Computed values

## Ni5Ru (Pmmn), (010)-oriented surface, 11.2 Å thick
DFT-PBEsol results
surface energy: 2.53 J/m2

## AlLa3Zn2 (P4/mmm)
r2SCAN+SOC results
volume: 26.9 Å³/atom

## As2InPd7Sb2 (C2/m), (100)-oriented surface, 8.1 Å thick
DFT-PBEsol results
density of states within about 0.2 eV of the Fermi level: 0.393 states/eV per atom

## In6LaY2 (P6/mmm)
DFT-r2SCAN results
remark: doubtful
density of states within about 0.2 eV of the Fermi level: 0.404 states/eV per atom

## Cd7S3SeTe3 (R3m), neutral tellurium vacancy (site 3 of 3), 42-atom simulation cell, with respect to the elemental phases
DFT-PBEsol results
formation energy: 2.04 eV

## HfRu3Sc2 (P4/mmm)
DFT-r2SCAN results
density of states within about 0.4 eV of the Fermi level: 0.650 states/eV per atom

## Sc6Al2N (Fm-3m), neutral Sc vacancy, 36-atom cell
HISS results
density of states within about 0.4 eV of the Fermi level: 0.656 states/eV per atom

## MnCoGe (P-62m)
DFT-HSE06 results
net magnetic moment: 1.56 μB/atom
expt.: MnCoGe (orthorhombic TiNiSi-type, Pnma): saturation moment per atom = 1.287 μB (literature measurement)

## KNaTeBr6 (P312), neutral Li interstitial, 27-atom cell
DFT-HSE06 results
calculated widest gap near the Fermi level: 2.676 eV
calculated gap between filled and empty levels: 0.000 eV
net spin moment of the cell: 1 μB
largest spin moment on one atom: 0.146 μB

## CdO3Sb (R3)
DFT-PBEsol results
shear modulus (Hill average): 33.31 GPa
Young's modulus (Hill average): 91.33 GPa
elastic constant C11: 205.7 GPa
elastic constant C12: 139.2 GPa
elastic constant C13: 75.75 GPa
elastic constant C33: 130.7 GPa

## CaMgY2 (P4mm), neutral yttrium-on-magnesium antisite defect, calculated in a cell of 32 atoms
HISS results
density of states within about 0.4 eV of the Fermi level: 1.069 states/eV per atom

## Ga4O7Sr (C2/c), titanium atom occupying a gallium lattice site (site 1 of 2), 1/8 substitution
DFT-HSE06 results
calculated widest gap near the Fermi level: 3.304 eV
calculated gap between filled and empty levels: 1.443 eV
net spin moment of the cell: 1 μB
largest spin moment on one atom: 0.694 μB

## In14Ni3Pd3 (R3m)
DFT-PBEsol results
density of states within about 0.4 eV of the Fermi level: 0.264 states/eV per atom

## MgO3Pt (R3c)
DFT-r2SCAN results
mean electron effective mass: 1.71 m_e

## ilmenite CdO3Sn (R-3), ruthenium atom occupying a tin lattice site, 1/8 substitution
DFT-HSE06 results
remark: doubtful
calculated widest gap near the Fermi level: 1.252 eV
expt.: undoped CdO3Sn (ilmenite, R-3): band gap = 3.07 eV

## Pt3S2Se8Sn2 (P3m1), tellurium atom occupying a sulfur lattice site (next to 3 Pt), 1/6 substitution
rVV10 results
substitution energy: 0.11 eV

## HfPtS6Ti (P3m1), neutral native platinum interstitial, 36-atom simulation cell, with respect to the elemental phases
SevenNet-0+D3(BJ) (machine-learned potential) results
formation energy: 0.13 eV

## AlFeGe (I4mm)
DFT-PBEsol results
density of states within about 0.4 eV of the Fermi level: 0.331 states/eV per atom
spin polarisation near the Fermi level: 17.16 %
largest spin moment on one atom: 1.123 μB

## Au3Ga4IrLa2 (P-4m2), neutral gold-on-gallium antisite defect (site 2 of 3), 30-atom simulation cell, with respect to the elemental phases
r2SCAN+rVV10 results
formation energy: 0.65 eV

## GaMgZn (P-6m2), (11-20)-oriented surface, 10.8 Å thick
r2SCAN+D3(BJ) results
remark: doubtful
work function: 4.28 eV

## Ag8Al8Ca3Sr (I4mm)
BEEF-vdW results
remark: doubtful: it includes the strain energy of another functional's geometry
energy of mixing from SrAg2Al2 and CaAg2Al2 in the P4/nmm structure: 0.804 meV/atom

## CoGa4Ir3Y2 (P-4m2)
WC results
density of states within about 0.4 eV of the Fermi level: 0.525 states/eV per atom

## Co3Mo2Si4 (Imm2)
DFT-PBEsol results
volume: 13.4 Å³/atom

## AlGaSeTe (P3m1)
r2SCAN+D3(BJ) results
lattice constant a: 3.916 Å
lattice constant c: 33.39 Å